{"compound": "Co₂CuN₅P₂", "space_group": "Cmc2₁", "method": "DFT-HSE06", "computed minimum direct band gap [eV]": 3.34}
{"compound": "beta-Sr2SiO4", "space_group": "P21/c", "system": "temperature: 300", "method": "Boltzmann equation in r²SCAN", "average lattice thermal conductivity at 300 K (r2SCAN) [W/m-K]": 1.82, "minimum principal component of κ_ph(300 K) from the BTE at the r²SCAN level [W/m-K]": 1.49, "highest-to-lowest directional ratio of lattice thermal conductivity κ_l at 300 K obtained by solving the BTE with r2SCAN force constants": 1.54, "mean relative phonon linewidth at 300 K (r2SCAN) [%]": 3.3, "off-diagonal share of the lattice thermal conductivity at 300 K from r2SCAN Boltzmann transport [%]": 24.00}
{"compound": "manganese thiogallate", "space_group": "I4̄", "method": "DFT-HSE06", "computed minimum direct band gap [eV]": 3.52, "experimental value": "band gap = 3.47 eV (single crystal, in the basal plane, spectroscopic ellipsometry)"}
{"compound": "Ti₅NbC₆ (titanium niobium carbide)", "space_group": "C2/m", "method": "DFT-r2SCAN", "net spin moment [Bohr magnetons per atom]": 0.00}
{"compound": "RbPrZnS3", "space_group": "Cmcm", "method": "r²SCAN+rVV10", "G [GPa]": 13, "Young's modulus [GPa]": 33}
{"compound": "Ge₃MnO₈", "space_group": "Cmmm", "system": "temperature: 300", "method": "DFT-HSE06", "remark": "without scattering by spins", "phonon thermal conductivity in the direction of highest conductivity at 300 K from HSE06 Boltzmann transport calculations [W/m-K]": 52.60, "HSE06-BTE average κ_lat at 300 K with no isotope scattering [W/m-K]": 42.41, "a-axis lattice thermal conductivity at 300 K (BTE, HSE06) [W/m-K]": 36.65, "lattice contribution to the thermal conductivity along b at 300 K (Boltzmann transport, HSE06 hybrid functional) [W/m-K]": 32.79, "lattice thermal conductivity along the c axis at 300 K (BTE, HSE06) [W/m-K]": 52.60}
{"compound": "ClNdTe", "space_group": "P4/nmm", "method": "DFT-HSE06", "remark": "4f levels left out", "computed minimum direct band gap [eV]": 1.00, "computed energy gap including spin-orbit interaction [eV]": 0.69}
{"compound": "Sc₃S₄ (scandium sulfide)", "space_group": "I4̄3d", "method": "DFT-r2SCAN", "density [g/cm3]": 3.49, "energy relative to competing phases [meV per atom]": 209, "energy of cohesion [eV/atom]": 5.42, "electronic DOS g(E_F) [per eV per atom]": 0.69}
{"compound": "InAlN2", "space_group": "P-4m2", "method": "DFT-r2SCAN", "ΔH_f [eV/atom]": -0.78}
{"compound": "NO₃SnTa", "space_group": "Amm2", "method": "DFT-r2SCAN", "ΔH_f [eV/atom]": -1.97}
{"compound": "NaVWO₆ (sodium vanadium tungsten oxide)", "space_group": "F4̄3m", "method": "r²SCAN+U", "computed minimum direct band gap [eV]": 0.56, "computed energy gap including spin-orbit interaction [eV]": 0.47}
{"compound": "BClS", "space_group": "P6₃mc", "method": "r²SCAN+rVV10", "volume per atom [Å^3/atom]": 16.7}
{"compound": "YFe₃RhAs₁₂ (yttrium iron rhodium arsenide)", "space_group": "R3̄", "method": "DFT-r2SCAN", "ΔH_f [eV/atom]": -0.38}
{"compound": "Ga₁₂P₆Rb₄Sb₄Zn", "space_group": "I4̄3m", "system": "temperature: 600, bands: hse06, carriers: electrons, doping: 19", "method": "perturbation theory (r²SCAN)", "ion-clamped dielectric constant passed to AMSET": 12.8}
{"compound": "Hf3Ni3Sb4", "space_group": "I-43d", "method": "DFT-r2SCAN", "high-frequency dielectric constant": 28.15, "frequency of the lowest Γ-point optical mode [cm^-1]": 76, "maximum zone-center phonon frequency with LO-TO splitting [cm^-1]": 283}
{"compound": "Ti₃V₂O₆ (titanium vanadium oxide)", "space_group": "C2/m", "method": "DFT-r2SCAN", "ΔH_f [eV/atom]": -2.73}
{"compound": "AsLaS", "space_group": "Pnma", "method": "r²SCAN+D4", "computed band gap [eV]": 0.00}
{"compound": "Cs₄NiP₃PdSb", "space_group": "P2₁/m", "method": "DD-RSH-CAM with spin-orbit coupling", "computed excess of the smallest direct bandgap over the fundamental bandgap at the DD-RSH-CAM level [eV]": 0.09}
{"compound": "BCNa", "space_group": "P6₃/mmc", "method": "r²SCAN+rVV10", "r2SCAN full-QHA average linear CTE at 300 K [ppm/°C]": 8.6, "percentage of the positive CTE contribution offset by negative-Grüneisen modes at 300 K (r2SCAN) [%]": 0.00, "product of the modulus of elasticity E and the squared mean coefficient of linear thermal expansion at 300 K from r2SCAN with van der Waals corrections [J/(m³ K²)]": 19.6}
{"compound": "ordered Cd₀.₅Zn₀.₅GeP₂", "space_group": "I4̄", "method": "DFT-r2SCAN", "ΔH_f [eV/atom]": -0.22}
{"compound": "stannite CdCu₂SiTe₄", "method": "DFT-HSE06", "computed minimum direct band gap [eV]": 1.32, "density [g/cm3]": 5.72, "energy relative to competing phases [meV per atom]": -12, "experimental value": "density = 5.8811 g/cm³ (tetragonal, calculated from X-ray cell)"}
{"compound": "Nb₃N₄ (niobium nitride)", "space_group": "I4̄3m", "method": "DFT-r2SCAN", "net spin moment [Bohr magnetons per atom]": 0.00}
{"compound": "ZnSnO₂ (zinc tin oxide)", "space_group": "Pca2₁", "method": "r²SCAN with independent particles and HSE06's gap", "Abbe value": 11.6, "polarization anisotropy of the absorption onset [eV]": 0.59, "IPA optical dielectric constant": 4.55, "theoretical maximum solar cell efficiency for a film 500 nm thick [%]": 2.3, "absorption coefficient at 589 nm [per μm]": 0.00}
{"compound": "boron oxyfluoride", "space_group": "Pnma", "method": "DFT-r2SCAN", "density [g/cm3]": 2.30, "energy relative to competing phases [meV per atom]": 10}
{"compound": "SnSb₂ (tin antimonide)", "space_group": "Cmmm", "method": "r²SCAN+rVV10", "volume per atom [Å^3/atom]": 28.6}
{"compound": "MnFe3Ga", "space_group": "P21/m", "system": "(10-2) surface", "method": "DFT-r2SCAN", "surface formation energy [J m-2]": 1.98}
{"compound": "Ba₃ZrSnO₆ (barium zirconium tin oxide)", "space_group": "R3̄c", "method": "DFT-r2SCAN", "density [g/cm3]": 6.10, "energy relative to competing phases [meV per atom]": 214, "energy of cohesion [eV/atom]": 5.69}
{"compound": "beta-tantalum (210)", "space_group": "P4₂/mnm", "method": "DFT-r2SCAN", "surface formation energy [J m-2]": 2.85, "experimental value": "Ta (Im-3m): mean surface energy = 2.5 J/m² (solid-vapor, at the melting point)"}
{"compound": "Li₂RuSi₃ (lithium ruthenium silicide)", "space_group": "P6₃/mmc", "method": "DFT-r2SCAN", "ΔH_f [eV/atom]": -0.34}
{"compound": "CsAlSb4", "space_group": "Pnma", "system": "temperature: 600, bands: hse06, carriers: electrons, doping: 19", "method": "AMSET without the carriers' screening of phonons (r²SCAN's bands fitted to HSE06's, with spin-orbit coupling)", "relative contribution of polar optical phonons to electron scattering in the pure crystal at 600 K [%]": 82, "1/τ_POP (electrons, pure crystal, 600 K) [per ps]": 35.9, "σ (AMSET, n_e = 10¹⁹ cm⁻³, T = 600 K) [S/cm]": 197, "Seebeck coefficient calculated with AMSET at 600 K and an electron concentration of 10¹⁹ cm⁻³ [μV K⁻¹]": -254}
{"compound": "In₂WN₄ (indium tungsten nitride)", "space_group": "Fd3̄m", "method": "DFT-r2SCAN", "ΔH_f [eV/atom]": -0.17}
{"compound": "Ho2Te3", "space_group": "Fddd", "method": "DFT-HSE06", "remark": "4f levels left out", "computed band gap [eV]": 1.07}